Calculated properties

1. HgInAlTe₄ in I4̄, #82: HSE06 energy of formation -0.46 eV/atom
2. Sn₂GeSi₅ in P3m1, #156, biaxially strained by +0.8% in the (0001) plane: HSE06 energy relative to the unstrained cell 1.699 meV/atom, mean in-plane stress, positive in tension 1.393 GPa
3. VSe2 in R3m, at 4 GPa: r²SCAN+D3(BJ) lowest optical phonon at the zone centre (negative if imaginary) 139.1 cm⁻¹
4. Ca₂Y₂AgAuTe₆ in Amm2, #38: PBEsol hole mass (harmonic mean over directions) 0.296 m_e, shear modulus (Hill average) 12.28 GPa, Young's modulus (Hill average) 33.71 GPa, highest zone-centre vibration of the computed cell 177.8 cm⁻¹, energy of mixing from CaYAgTe3 and CaYAuTe3 in the Cmcm structure -0.342 meV/atom, Poisson's ratio (Hill average) 0.372
5. Y2AlInI8 in P-1: r²SCAN+SOC hole mass (harmonic mean over directions) 0.420 m_e
6. Ta₄Nb₃ in R3̄m, #166: PET-OMAD-S (machine-learned potential) volume 17.6 Å³/atom
7. Si₂GeSn in P4̄m2, #115: PBEsol shear modulus (Hill average) 45.18 GPa, Young's modulus (Hill average) 111.3 GPa, elastic constant C11 134.6 GPa, elastic constant C12 24.82 GPa, elastic constant C13 47.34 GPa, elastic constant C33 115.3 GPa
8. VPt₂Se₄Te₂ in C2/m, #12: r²SCAN+rVV10 density of states within about 0.2 eV of the Fermi level 0.311 states/eV per atom, spin polarisation near the Fermi level 33.26 %, largest spin moment on one atom 1.772 μB
9. Sn5GeSiC3 in Cm: PET-MAD-S 1.6 (machine-learned potential) bulk modulus 88 GPa
10. Ag₁₀PtAu in Fmmm, #69: r²SCAN+rVV10 volume 16.7 Å³/atom
11. scheelite-type ScVO₄ in I4₁/a, #88: HSE06 calculated smallest direct gap 3.936 eV; vs measured: ScVO4 (I41/amd): optical gap = 3.49 eV (77 K, lowest band of the luminescence excitation spectrum)
12. Sr₄HfPbO₈ in P2/m, #10: r²SCAN+SOC volume 15.2 Å³/atom